Calculated properties

Calculations on TaW3S7Se in P3m1 with r2SCAN+D3(BJ) yield a density of 7.712 g/cm3, a mean distance to the closest neighbouring atom of 2.430 Å, an a of 3.224 Å, a lattice parameter c of 24.78 Å and a mean bond length between the Ta site and its 6 nearest neighbours of 2.443 Å.
Calculations on Sc3ZnN in Cmcm, no. 63 with r2SCAN yield a density of 4.184 g/cm3, a mean distance to the closest neighbouring atom of 2.366 Å, an a of 3.295 Å, a length of lattice vector b of 11.80 Å, a lattice parameter c of 8.746 Å and a mean bond length between the N site and its 6 nearest neighbours of 2.240 Å.
Calculations on CrNi2 in Pnma, no. 62 with PBEsol yield a density of 8.903 g/cm3, a mean distance to the closest neighbouring atom of 2.424 Å, an a of 4.206 Å, a length of lattice vector b of 4.006 Å, a lattice parameter c of 7.500 Å and a mean bond length between the Ni site and its 12 nearest neighbours of 2.460 Å.
Calculations on Co2Cu4AgPt in Pmm2, no. 25 with PBEsol yield a density of 11.33 g/cm3, a mean distance to the closest neighbouring atom of 2.515 Å, an a of 2.630 Å, a length of lattice vector b of 3.592 Å, a lattice parameter c of 10.47 Å and a mean bond length between the Pt site and its 12 nearest neighbours of 2.593 Å.
Experiment gives C6F6 (phase not stated) a density of 2.7 g/cm³. Calculations on C6F6 in P21/c, no. 14 with r2SCAN+D3(BJ) yield a density of 2.170 g/cm3, a mean distance to the closest neighbouring atom of 1.329 Å, an a of 5.918 Å, a length of lattice vector b of 4.624 Å, a lattice parameter c of 10.51 Å and a conventional unit-cell parameter β of 98.26 degrees.
With r2SCAN, we obtain for Mo2Co5NiAl4 in I4/mmm, no. 139 a density of 7.677 g/cm3, a mean distance to the closest neighbouring atom of 2.454 Å, an a of 3.866 Å, a lattice parameter c of 18.91 Å and a mean bond length between the Mo site and its 12 nearest neighbours of 2.654 Å.
With r2SCAN, we obtain for CdV2Se4 in C2/m a density of 6.256 g/cm3, a mean distance to the closest neighbouring atom of 2.541 Å, an a of 14.40 Å, a length of lattice vector b of 3.477 Å, a lattice parameter c of 6.094 Å and a conventional unit-cell parameter β of 112.7 degrees.
Calculations on Fe4ZnGa3 in R-3m, no. 166 with r2SCAN yield a density of 7.964 g/cm3, a mean distance to the closest neighbouring atom of 2.458 Å, an a of 4.266 Å, a lattice parameter c of 19.76 Å and an average distance from the Fe site to its first coordination shell of 2.667 Å.
With r2SCAN, we obtain for Ag8CuSn3 in P3m1, no. 156 a density of 9.119 g/cm3, a mean distance to the closest neighbouring atom of 2.862 Å, an a of 3.058 Å, a lattice parameter c of 28.85 Å and an average distance from the Sn site to its first coordination shell of 3.059 Å.
With r2SCAN, we obtain for InGaAs2 in P3m1, no. 156 a density of 5.418 g/cm3, a mean distance to the closest neighbouring atom of 2.507 Å, an a of 4.151 Å, a lattice parameter c of 6.867 Å and a mean bond length between the As site and its 4 nearest neighbours of 2.555 Å.
Calculations on Hg3CdS2Se2 in Cmm2, no. 35 with r2SCAN yield a density of 7.015 g/cm3, a mean distance to the closest neighbouring atom of 2.592 Å, an a of 8.547 Å, a length of lattice vector b of 8.557 Å, a lattice parameter c of 6.061 Å and a mean bond length between the Cd site and its 4 nearest neighbours of 2.606 Å.
With PBEsol, we obtain for MgAgAs-type ErNiSb (under biaxial strain of -1% in the (110) plane) a density of 9.574 g/cm3, a mean distance to the closest neighbouring atom of 2.681 Å, a minimum first-shell coordination distance d_min of Er of 2.688 Å, a distance from Er to its farthest first-shell neighbor of 2.704 Å and an εzz (z normal to the (110) plane) of 0.746 %.
Calculations on MnCdS2 in P-4m2, no. 115 with r2SCAN+rVV10 (remark: not the ground state) yield a density of 4.625 g/cm3, a mean distance to the closest neighbouring atom of 2.547 Å, an a of 4.496 Å, a lattice parameter c of 4.110 Å and a mean bond length between the Cd site and its 4 nearest neighbours of 2.547 Å.
With r2SCAN+D3(BJ), we obtain for Hf2TiS4Se2 in P-3m1, no. 164 a density of 5.760 g/cm3, a mean distance to the closest neighbouring atom of 2.539 Å, an a of 3.595 Å, a lattice parameter c of 17.80 Å and a mean bond length between the Ti site and its 6 nearest neighbours of 2.560 Å.
Calculations on CaPdSn6 in P4/mmm, no. 123 with r2SCAN yield a density of 6.391 g/cm3, a mean distance to the closest neighbouring atom of 2.976 Å, an a of 4.611 Å, a lattice parameter c of 10.50 Å and an average distance from the Sn site to its first coordination shell of 3.125 Å.
With r2SCAN, we obtain for Nb2TiCrN4 in Imma a density of 7.079 g/cm3, a mean distance to the closest neighbouring atom of 2.123 Å, an a of 6.085 Å, a length of lattice vector b of 6.109 Å, a lattice parameter c of 8.625 Å and a mean bond length between the Nb site and its 6 nearest neighbours of 2.210 Å.
Calculations on YAuCu4 in F-43m, no. 216 with PBEsol yield a density of 10.38 g/cm3, a mean distance to the closest neighbouring atom of 2.612 Å, an a of 7.018 Å and a mean bond length between the Y site and its 16 nearest neighbours of 2.943 Å.
Calculations on CdSc2SiO6 in R3, no. 146 with r2SCAN yield a density of 5.026 g/cm3, a mean distance to the closest neighbouring atom of 1.899 Å, an a of 5.342 Å and a lattice parameter c of 26.18 Å.
With PBEsol, we obtain for SmSc2O4Cl in P4/mmm a density of 4.708 g/cm3, a mean distance to the closest neighbouring atom of 2.230 Å, an a of 3.735 Å, a lattice parameter c of 8.588 Å and a mean bond length between the Sc site and its 4 nearest neighbours of 2.019 Å.
Calculations on EuLiP in P63/mmc, no. 194 with PBEsol yield a density of 5.450 g/cm3, a mean distance to the closest neighbouring atom of 2.663 Å, an a of 4.258 Å, a lattice parameter c of 7.367 Å and a mean bond length between the Eu site and its 12 nearest neighbours of 3.072 Å.
Experimentally, SiSe2 (phase not stated) has a density of 3.665 g/cm³. Calculations on SiSe2 (silicon diselenide) in P63/mmc, no. 194 with rev-vdW-DF2 yield a density of 5.041 g/cm3, a mean distance to the closest neighbouring atom of 2.577 Å, an a of 3.513 Å, a lattice parameter c of 11.47 Å and a minimum distance from Si to any other atom of 2.577 Å.
Experimentally, unstrained MnSi (P213) has a density of 5.85 g/cm³ (X-ray). With PBEsol, we obtain for B20 manganese monosilicide in P213, no. 198 (+0.5% axial strain in the [001] direction) a density of 6.102 g/cm3, a mean distance to the closest neighbouring atom of 2.269 Å, a minimum first-shell coordination distance d_min of Mn of 2.269 Å, a distance from Mn to its farthest first-shell neighbor of 2.760 Å and an average transverse strain of -0.113 %.
When CaC2 (C2/m) is measured, the density is 2.17 g/cm³ (III, X-ray density) and a = 7.226, b = 3.853, c = 7.376 Å (X-ray powder diffraction refinement, on the paper's own axes). With PBEsol, we obtain for calcium carbide-III in C2/m, no. 12 a density of 2.260 g/cm3, a mean distance to the closest neighbouring atom of 1.686 Å, an a of 7.077 Å, a length of lattice vector b of 3.781 Å, a lattice parameter c of 7.357 Å and a conventional unit-cell parameter β of 106.9 degrees.
Calculations on SrPb4O5 in C2/m, no. 12 with PBEsol yield a density of 9.534 g/cm3, a mean distance to the closest neighbouring atom of 2.500 Å, an a of 12.14 Å, a length of lattice vector b of 3.652 Å, a lattice parameter c of 8.974 Å and a conventional unit-cell parameter β of 119.3 degrees.
With r2SCAN, we obtain for Sr2MoRhO6 in R-3, no. 148 a density of 6.251 g/cm3, a mean distance to the closest neighbouring atom of 2.068 Å, an a of 5.661 Å, a lattice parameter c of 13.50 Å and a mean bond length between the Mo site and its 6 nearest neighbours of 1.942 Å.
With r2SCAN, we obtain for AuZnAs in P4/nmm a density of 9.622 g/cm3 and a mean distance to the closest neighbouring atom of 2.649 Å.
With r2SCAN+rVV10, we obtain for PbSnO2 in Pmmn a density of 7.150 g/cm3, a mean distance to the closest neighbouring atom of 2.118 Å, an a of 3.736 Å, a length of lattice vector b of 6.203 Å, a lattice parameter c of 7.174 Å and a mean bond length between the Pb site and its 6 nearest neighbours of 2.537 Å.
With r2SCAN, we obtain for TiNi3 in I4/mmm a density of 8.102 g/cm3, a mean distance to the closest neighbouring atom of 2.518 Å, an a of 3.561 Å, a lattice parameter c of 7.242 Å and a minimum distance from Ni to any other atom of 2.518 Å.
With r2SCAN, we obtain for Ag2Cd3Sn in C2/m, no. 12 a density of 8.956 g/cm3, a mean distance to the closest neighbouring atom of 2.988 Å, an a of 9.793 Å, a length of lattice vector b of 4.321 Å, a lattice parameter c of 6.162 Å and a conventional unit-cell parameter β of 107.2 degrees.
Calculations on Ni9AuSb2 in P4/mmm, no. 123 with r2SCAN yield a density of 10.74 g/cm3, a mean distance to the closest neighbouring atom of 2.577 Å, an a of 3.680 Å, a lattice parameter c of 11.06 Å and a mean bond length between the Sb site and its 12 nearest neighbours of 2.604 Å.
Experimentally, CS2 (Cmce) has a density of 1.554 g/cm³. Calculations on CS2 (carbon disulfide) in P42/mnm, no. 136 with r2SCAN+D3(BJ) yield a density of 1.581 g/cm3, a mean distance to the closest neighbouring atom of 1.547 Å, an a of 5.247 Å, a lattice parameter c of 5.808 Å and an average distance from the S site to its first coordination shell of 1.547 Å.
Calculations on Sc2SeO5 in Aem2, no. 39 with r2SCAN+D3(BJ) yield a density of 4.219 g/cm3, a mean distance to the closest neighbouring atom of 1.841 Å, an a of 10.18 Å, a length of lattice vector b of 15.23 Å, a lattice parameter c of 5.057 Å and an average distance from the Sc site to its first coordination shell of 2.028 Å.